Task: estimate the optB88-vdW result for Ca3AuN (Pm-3m) (remark: without LO-TO splitting).
Answer: highest Γ-point phonon frequency 334 cm^-1

Q: What does r2SCAN meta-GGA give for tetragonal Fe-Ni-Cu compound FeNi<sub>2</sub>Cu (P4/mmm, No. 123) (on the lattice of FePd2Cu) (remark: without LO-TO splitting)?
A: The highest Γ-point phonon frequency is 197 cm^-1.

Q: What does PET-MAD-S 1.6 (machine-learned potential) give for hexagonal La-Pt-Sn compound LaPtSn (P-6m2, No. 187) (-1.2% biaxial strain in the (11-20) plane) (remark: without LO-TO splitting)?
A: The highest Γ-point phonon frequency is 177 cm^-1.

Task: estimate the DFT (PBEsol) result for tetragonal gadolinium bismuth oxide (Gd<sub>2</sub>BiO<sub>2</sub>) (I4/mmm, No. 139) (+1% biaxial strain in the (001) plane) (remark: without LO-TO splitting).
Answer: highest Γ-point phonon frequency 492 cm^-1

Q: What does PET-OMat-S (machine-learned potential) give for tetragonal La-Cd-Cu compound La<sub>2</sub>CdCu (P4/mmm, No. 123) (remark: without LO-TO splitting)?
A: The highest Γ-point phonon frequency is 105 cm^-1.

Task: estimate the r2SCAN meta-GGA result for monoclinic BiO<sub>4</sub>Rb<sub>2</sub>Sb (C2, No. 5) (-3% uniaxial strain along [100]) (remark: without LO-TO splitting).
Answer: highest Γ-point phonon frequency 614 cm^-1

Q: What does PET-OMat-S (machine-learned potential) give for orthorhombic AlB<sub>2</sub>GaN<sub>4</sub> (Amm2, No. 38) (-1.5% biaxial strain in the (001) plane) (remark: without LO-TO splitting)?
A: The highest Γ-point phonon frequency is 938 cm^-1.

Task: estimate the r2SCAN+rVV10 result for trigonal titanium tin telluride (TiSnTe<sub>4</sub>) (P3m1, No. 156) (+1.5% biaxial strain in the (0001) plane, other dimensions held) (remark: without LO-TO splitting).
Answer: highest Γ-point phonon frequency 224 cm^-1

Q: What does MACE-MPA-0 (machine-learned potential) give for Ru7Co (Fm-3m) (remark: without LO-TO splitting)?
A: The highest Γ-point phonon frequency is 159 cm^-1.

Task: estimate the DFT (PBEsol) result for Cs2SI4 (I4/mmm) (remark: without LO-TO splitting).
Answer: highest Γ-point phonon frequency 206 cm^-1

Task: estimate the SevenNet-l3i5 (machine-learned potential) result for PdPtH6 (R-3) (-1.6% biaxial strain in the (10-10) plane) (remark: without LO-TO splitting).
Answer: highest Γ-point phonon frequency 1580 cm^-1

Task: estimate the DFT (PBEsol) result for tetragonal gallium aluminum phosphide (GaAl<sub>2</sub>P<sub>3</sub>) (I-4m2, No. 119) (+1% biaxial strain in the (001) plane) (remark: without LO-TO splitting).
Answer: highest Γ-point phonon frequency 440 cm^-1

Q: What does PET-MAD-S 1.6 (machine-learned potential) give for HfTi3C2N2 (Pmmm) (remark: without LO-TO splitting)?
A: The highest Γ-point phonon frequency is 685 cm^-1.

Q: What does HISS give for CaIr2SiP (I4mm) (remark: without LO-TO splitting)?
A: The highest Γ-point phonon frequency is 502 cm^-1.

Q: What does MACE-MPA-0 (machine-learned potential) give for ZrZn2Sb (I-4m2) (remark: without LO-TO splitting)?
A: The highest Γ-point phonon frequency is 189 cm^-1.

Q: What does rVV10 give for hexagonal Ga<sub>4</sub>SSe<sub>3</sub> (P6<sub>3</sub>mc, No. 186) (remark: without LO-TO splitting)?
A: The highest Γ-point phonon frequency is 308 cm^-1.
When Ga4SSe3 (alloy, P-6m2) is measured, the highest zone-centre phonon is 324.9 cm⁻¹ (300 K, Raman scattering).

Q: What does r2SCAN meta-GGA give for orthorhombic Mg2Pb2STe2Se (Amm2) (remark: without LO-TO splitting)?
A: The highest Γ-point phonon frequency is 275 cm^-1.

Q: What does DFT (PBEsol) give for trigonal Pd-Au-Ag-In compound PdAu<sub>2</sub>AgIn (P3m1, No. 156) (remark: without LO-TO splitting)?
A: The highest Γ-point phonon frequency is 176 cm^-1.

Task: estimate the AM05 result for tetragonal Mg-Sc-Os compound Mg<sub>3</sub>Sc<sub>2</sub>Os (P4/mmm, No. 123) (remark: without LO-TO splitting).
Answer: highest Γ-point phonon frequency 309 cm^-1

Task: estimate the DFT (PBEsol) result for Cu4Sn (I4/m) (remark: without LO-TO splitting).
Answer: highest Γ-point phonon frequency 203 cm^-1

Q: What does r2SCAN meta-GGA give for tetragonal Cl<sub>2</sub>MnO<sub>2</sub>Sr<sub>2</sub> (I4/mmm, No. 139) (remark: without LO-TO splitting)?
A: The highest Γ-point phonon frequency is 492 cm^-1.

Q: What does EAM (force field) give for tetragonal Zr-Ti-Au compound Zr<sub>2</sub>TiAu (P4/mmm, No. 123) (remark: without LO-TO splitting)?
A: The highest Γ-point phonon frequency is 231 cm^-1.

Q: What does DFT (PBEsol) give for rhombohedral As<sub>3</sub>GaIn<sub>3</sub>P (R3m, No. 160) (remark: without LO-TO splitting)?
A: The highest Γ-point phonon frequency is 311 cm^-1.

Task: estimate the HISS result for Heusler FeCo2Ge (Fm-3m) (remark: without LO-TO splitting).
Answer: highest Γ-point phonon frequency 262 cm^-1